First-principles data

| Compound | Symmetry | Case | Theory | Remark | Result | experiment |
|---|---|---|---|---|---|---|
| tetragonal BaGa₂ZrO₆ | P4/mmm | keeping the BaAl₂ZrO₆ lattice | PW91 | - | directionally averaged hole effective mass (harmonic mean) 1.067 m0 | - |
| cubic BaTiO3 | Pm-3m | -1.5% biaxial strain in the (110) plane | GLLB-SC | doubtful | directionally averaged hole effective mass (harmonic mean) 0.726 m0 | - |
| cubic CsPbBr₃ | - | - | LAK | - | directionally averaged hole effective mass (harmonic mean) 0.214 m0 | CsPbBr3 (Pnma): hole mass 0.24 m_e (single crystal, angle-resolved photoelectron spectroscopy) |
| orthorhombic InGaAl₃P₅ | Imm2 | biaxially strained by +2.4% in the (010) plane, cell otherwise fixed | PBE+D4 | - | directionally averaged hole effective mass (harmonic mean) 0.303 m0; total energy per atom referenced to zero strain 14.44 meV atom⁻¹; mean in-plane stress (negative in compression) 4.314 GPa | - |
| monoclinic In₂AlN₃ | C2/c | - | LDA | - | directionally averaged hole effective mass (harmonic mean) 0.744 m0 | - |
| Cd3ZnS3Se | R3m | - | PBEsol | - | directionally averaged hole effective mass (harmonic mean) 0.269 m0; Voigt–Reuss–Hill shear modulus 19.92 GPa; VRH Young's modulus 54.03 GPa; elastic tensor component C11 94.26 GPa; elastic tensor component C12 48.08 GPa | - |
| monoclinic Zr₂SnPtS₈ | C2/m | biaxially strained by +2.4% in the (100) plane, cell otherwise fixed | PBE | doubtful | directionally averaged hole effective mass (harmonic mean) 0.833 m0 | - |
| monoclinic SnSi₅C₆ | C2 | +2.4% isotropic strain within the (100) plane | GFN1-xTB (tight binding) | - | directionally averaged hole effective mass (harmonic mean) 0.827 m0; total energy per atom referenced to zero strain 17.29 meV atom⁻¹; mean in-plane stress (negative in compression) 9.674 GPa | - |
| BaPbO3 | Imma | - | r2SCAN | doubtful | directionally averaged hole effective mass (harmonic mean) 0.632 m0 | - |
| rhombohedral In₃GaScN₅ | R3m | - | BLYP | - | directionally averaged hole effective mass (harmonic mean) 0.495 m0 | - |
| ScGaAl2O6 | Cm | - | r2SCAN | doubtful | directionally averaged hole effective mass (harmonic mean) 2.486 m0 | - |
| Al5PAs4 | I-4m2 | - | PBEsol | - | directionally averaged hole effective mass (harmonic mean) 0.246 m0 | - |
| rhombohedral GaAlO₃ | R3c | +1% isotropic strain within the (0001) plane | LDA | - | directionally averaged hole effective mass (harmonic mean) 1.583 m0; mean in-plane stress (negative in compression) 5.280 GPa | - |
| rhombohedral InGaZnO₄ | R3m | +1.6% isotropic strain within the (0001) plane | RPBE | doubtful | directionally averaged hole effective mass (harmonic mean) 1.874 m0 | - |
| WMoS4 | Pmma | - | optB88-vdW | - | directionally averaged hole effective mass (harmonic mean) 0.685 m0 | - |
| orthorhombic B₃NP₂ | Imm2 | +1% isotropic strain within the (100) plane | PBE | - | directionally averaged hole effective mass (harmonic mean) 0.292 m0 | - |